MACE-MPA-0 (machine-learned potential) gives SnSi2Ge3 (space group No. 156) a ΔEf of 0.08 eV atom⁻¹.
PBE gives CsRb3H4 (space group Pm-3m) an average electron effective mass of 0.48 m₀.
LDA gives v_{W} (q = 0) (next to 6 Te) in WSTe (space group No. 187) (36-site supercell, all Δμ = 0 relative to the elemental phases) (remark: doubtful: it includes the strain energy of another functional's geometry) a defect formation enthalpy ΔHf of 2.23 eV.
PBEsol gives Nb4Zn3Al6Si3 (space group No. 25) a calculated energy gap of 0.00 eV.
vdW-DF-cx predicts that a (001)-oriented Zr2N surface (space group No. 136) (d_slab = 6.6 Å) (remark: doubtful: it includes the strain energy of another functional's geometry) has a surface energy γ of 2.55 J m⁻².
PBE predicts that Ga_{Mn} in MnZrO3 (space group No. 161) (site fraction 1/8) has an a-axis length of 5.395 Å, a lattice constant c of 14.58 Å, a ⟨dNN⟩ (dopant site, 6-fold coordination) of 2.077 Å and a volume change per atom of -0.464 %.
PBEsol gives ordered Hg0.75Zn0.25Te (space group No. 215) an a-axis length of 6.403 Å.
PBE0@PBE predicts that Rb2PtS2 (space group No. 71) has a calculated widest band gap in the vicinity of the Fermi level of 3.002 eV and a calculated occupied-unoccupied gap of 3.002 eV.
r2SCAN predicts that a (001)-oriented SnGe2O6 surface (space group No. 15) (d_slab = 10.6 Å) has an average distance from each atom to its closest neighbor of 1.791 Å, a z_max − z_min of the slab's atomic positions of 9.577 Å and a shortest nearest-neighbor distance of 1.719 Å.
Experiment gives Ti2N (P42/mnm) a volume of 12.37 Å³/atom (diffraction). PBE gives anti-rutile Ti2N an average volume per atom of 12.4 Å3/atom.
r2SCAN gives a (11-20)-oriented alpha-GeTe surface (space group No. 160) (d_slab = 8.4 Å) (remark: doubtful: it includes the strain energy of another functional's geometry) a surface energy γ of 0.25 J m⁻².
r2SCAN predicts that a (0001) film of HfSn2 (about 13 Å thick, with Pb for the outermost Sn) has a calculated energy gap of 0.00 eV.
In the lab, FeNi3 (Pm-3m) shows a = 3.552 Å (ordered Cu3Au type). PBEsol gives L12 FeNi3 (space group Pm-3m) an a-axis length of 3.487 Å, a density ρ of 9.086 g cm⁻³, an average distance from each atom to its closest neighbor of 2.465 Å and a shortest nearest-neighbor distance of 2.465 Å.
PBE+D3(BJ) predicts that a (110)-oriented CsRbSnBr6 surface (space group No. 216) (d_slab = 3.9 Å) has an E_vac − E_CBM of 4.26 eV.
PET-OMAD-S (machine-learned potential) predicts that MgAg2La (space group No. 225) (remark: doubtful: the cell and its end members may not have kept one structure) has a mixing enthalpy with respect to Fm-3m Mg3La and Fm-3m Ag3La of -115.7 meV atom⁻¹.
PW91 gives the (100) surface of CsO3Cl (space group Pmn21) (6.6 Å film) an E_vac − E_CBM of 0.46 eV.
PBEsol+D3(BJ) predicts that Te5Se (space group C2) (remark: doubtful: it relaxed to a cell whose proportions differ from the given one's by over 8%) has a mixing enthalpy (reference states: Se and Te, both in space group P3121) of -3.761 meV atom⁻¹.
PW91 gives SiTeS (space group No. 24) a polycrystalline P-wave velocity of 3.222 km/s, a vt (polycrystal) of 1.962 km/s and a Debye temperature derived from elastic moduli of 209.1 K.
r2SCAN predicts that TaW (space group Cmmm) has an electronic DOS in a window of about ±0.4 eV centered on the Fermi energy of 0.689 states/eV per atom.
PBE gives S_{C} (site 2 of 2) in Hf2ZrC3 (space group No. 71) (site fraction 1/15) a ΔE_sub of -0.84 eV.
As measured, Mg0.5Zn0.5O (alloy, P63mc) has a band gap of 4.5 eV (film). HSE03 gives ordered Mg0.5Zn0.5O (space group No. 156) a calculated lowest direct bandgap of 3.253 eV.
LDA gives ordered AlAs0.25P0.75 (space group No. 215) a calculated energy gap of 1.15 eV.
SevenNet-0 (machine-learned potential) predicts that BaS3 (space group No. 113) has an ω_max(Γ) of the simulation cell of 436.0 cm^-1.
PBE gives a (11-20)-oriented ordered Mg0.8Cd0.2S surface (space group No. 160) (d_slab = 6.1 Å) an E_vac − E_CBM of 3.37 eV.